Computed values

According to PBEsol, WCrPd4 (P4/mmm) (remark: not the ground state; doubtful) has an average volume per atom of 14 Å^3/atom.
According to PBEsol, V2PdAuS4 (P312) (-0.5% uniaxial strain along [0001]) has an average volume per atom of 16 Å^3/atom.
According to SevenNet-0 (machine-learned potential), Mn2Fe3Pt2Ni (Pmm2) (at 9 GPa) (remark: not the ground state; doubtful: it relaxed to a cell whose proportions differ from the given one's by over 8%) has an average volume per atom of 12 Å^3/atom.
According to PBEsol, Sc5AlGaN7 (R3m) has an average volume per atom of 11 Å^3/atom.
According to HSE06+D3, C6H3Cl3 (C2/c) (at 1 GPa) has an average volume per atom of 14 Å^3/atom.
At the BEEF-vdW level, NaCaLuH6 (P-6) (-0.8% biaxial strain in the (11-20) plane) shows an average volume per atom of 11 Å^3/atom.
According to r2SCAN, Ti6NiBi2 (P-62m) has an average volume per atom of 18 Å^3/atom.
At the SCAN+rVV10 level, CdMgS2 (I-42d) shows an average volume per atom of 24 Å^3/atom.
According to MACE-MPA-0+D3(BJ) (machine-learned potential), CsGdO2 (P63/mmc) has an average volume per atom of 19 Å^3/atom.
According to LDA, MnHg3Se4 (P-43m) (no spin) has an average volume per atom of 26 Å^3/atom.
According to r2SCAN, In2Ga5P3As4 (R3m) (at 3 GPa) has an average volume per atom of 22 Å^3/atom.
At the MACE-MPA-0 (machine-learned potential) level, Mo3Rh4Co (Cmm2) shows an average volume per atom of 14 Å^3/atom.
As measured, MoN (P63mc) has a volume of 10.01 Å³/atom (diffraction). At the MS1 level, MoN (Pnma) shows an average volume per atom of 10 Å^3/atom.
At the PBEsol+D3 level, BiI2 (C2/m) shows an average volume per atom of 37 Å^3/atom.
At the PBEsol level, Ti3Mo5 (P4/mmm) (+1.2% biaxial strain in the (110) plane) shows an average volume per atom of 15 Å^3/atom.
According to BEEF-vdW, LaRu2In2B (P4/mmm) has an average volume per atom of 19 Å^3/atom.
According to PBEsol, CaSeO3 (P21/c) (+0.75% biaxial strain in the (010) plane) has an average volume per atom of 14 Å^3/atom.
Experiment gives unstrained TiAu (Pm-3m) a volume of 17.23 Å³/atom (diffraction). At the r2SCAN level, B11 TiAu (+1.5% biaxial strain in the (110) plane) shows an average volume per atom of 17 Å^3/atom.
According to SG4, ZrIrSi (P-62m) has an average volume per atom of 16 Å^3/atom.
In experiments on SrMgF4 (P21), the volume is 13.31 Å³/atom (298 K, diffraction). According to PBEsol, SrMgF4 (Cmcm) has an average volume per atom of 14 Å^3/atom.
At the PBEsol level, Cu2GaAlTe2Se2 (C2) shows an average volume per atom of 24 Å^3/atom.
At the PET-MAD-S 1.6+D3(BJ) (machine-learned potential) level, NaCdInCl6 (P312) shows an average volume per atom of 25 Å^3/atom.
According to r2SCAN, Pb2CuWO6 (Fm-3m) has an average volume per atom of 13 Å^3/atom.
According to PET-OMAD-S (machine-learned potential), GaAl6Sb4As3 (R3m) (+1.5% biaxial strain in the (0001) plane) has an average volume per atom of 27 Å^3/atom.